Simulation summary

## InGaNAs in Pmn2$_1$
DFT (PBEsol) results
mean atomic volume: 18.6 Å^3/atom

## ordered Sn$_{0.5}$Ge$_{0.5}$O$_2$ in I$\bar{4}$m2
GLLB-SC results
calculated lowest direct bandgap: 3.941 eV

## V6RuPd in Pm-3
hybrid DFT (HSE06) results
density of states N(E) averaged over approximately E$_F$ ± 0.2 eV: 0.435 states/eV per atom

## Zr$_3$Nb$_2$MoN$_6$ in P3m1
DFT (r2SCAN) results
remark: doubtful
ρ$_{ab}$ (phonon-limited, 300 K): 116.6 μΩ·cm
phonon-limited resistivity along the c axis at 300 K: 362.9 μΩ·cm
electron-phonon coupling constant λ: 1.279
mean free path l$_e$ of conduction electrons at 300 K: 1.233 nm

## WV$_2$ in Fd$\bar{3}$m
DFT (r2SCAN) results
wavenumber of the lowest-lying optical phonon at the Brillouin zone centre (negative if imaginary): 151.5 cm⁻¹

## ZrSnSSe$_3$ in Cm
MVS results
calculated bandgap: 1.06 eV

## Ge$_2$Bi$_2$S$_5$ in R3m
rVV10 results
wavenumber of the lowest-lying optical phonon at the Brillouin zone centre (negative if imaginary): 28.23 cm⁻¹

## CuInSiSe$_4$ in I$\bar{4}$
DFT (PBEsol) results
bulk modulus B$_0$: 38 GPa

## Cs$_2$RbIrO$_6$ in Fm$\bar{3}$m
MACE-MPA-0+D3(BJ) (machine-learned potential) results
G$_{VRH}$: 9.06 GPa
Young's modulus E in the Hill approximation: 24.76 GPa
elastic stiffness coefficient c$_{11}$: 61.79 GPa
elastic stiffness coefficient c$_{12}$: 15.66 GPa
elastic stiffness coefficient c$_{44}$: 4.26 GPa
Hill-averaged Poisson ratio: 0.367

## SrLaO4 in Cm, +2.25% biaxial strain in the (100) plane, other dimensions held
WC results
remark: doubtful: the average over energy may be far from the value at the Fermi level itself, and can even change the other way
density of states N(E) averaged over approximately E$_F$ ± 0.2 eV: 1.119 states/eV per atom

## SrCuIrGe2 in I-4m2
PET-OMat-S (machine-learned potential) results
mean atomic volume: 19.4 Å^3/atom

## WRh in P4/mmm
PET-OMAD-S (machine-learned potential) results
formation energy: -0.16 eV per atom

## Ba2Cu3P in Pmm2, on the lattice of Ba2Pd3P
DFT (PBEsol) results
electron-phonon coupling constant λ: 0.325
mean free path l$_e$ of conduction electrons at 300 K: 6.439 nm

## TiAl5 in R-3c
DFT (r2SCAN) results
room-temperature resistivity: 38.1 μΩ·cm

## Al$_7$P$_4$As$_3$ in R3
DFT (PBEsol) results
bulk modulus B$_0$: 80 GPa

## Y$_2$Rh$_2$Cu in Immm
DFT (r2SCAN) results
bulk modulus B$_0$: 117 GPa

## ZrSe$_3$ in P2$_1$/m, -1% uniaxial strain along [010]
r²SCAN+D3(BJ) results
lattice constant a: 5.436 Å
length of lattice vector b: 3.721 Å
unit-cell edge length c: 9.507 Å
crystal density: 5.714 g/cc
mean nearest-neighbor separation: 2.536 Å
shortest center-to-vertex distance in the Se coordination polyhedron: 2.346 Å
experiment: ZrSe3 (P21/m): a = 5.411, b = 3.749, c = 9.44 Å (on the paper's own axes)

## Mg$_2$AgAlTe$_4$ in I$\bar{4}$2m
PET-OMAD-S (machine-learned potential) results
remark: without LO-TO splitting
highest phonon wavenumber at q = 0 (without LO–TO splitting): 302 cm⁻¹

## PbSn$_4$Se$_5$ in R$\bar{3}$m
BEEF-vdW results
wavenumber of the lowest-lying optical phonon at the Brillouin zone centre (negative if imaginary): -49.69 cm⁻¹

## BaAg$_2$SiS$_2$Te$_2$ in C2, +2.4% biaxial strain in the (001) plane, other dimensions held
DFT (r2SCAN) results
calculated lowest direct bandgap: 1.216 eV

## CsNaPH in P3m1, at 2 GPa
DFT (r2SCAN) results
remark: without LO-TO splitting
highest phonon wavenumber at q = 0 (without LO–TO splitting): 2260 cm⁻¹

## Na2HgSiS3Te in Cm, on the lattice of Ag2HgSiS3Te
hybrid DFT (HSE06) results
calculated lowest direct bandgap: 2.080 eV

## MgCd7Te8 in P3m1
DFT (PBEsol) results
formation energy: -0.43 eV per atom

## Th2N2Se in P-3m1, +2% uniaxial strain along [1-100]
HISS+SOC results
calculated lowest direct bandgap: 2.867 eV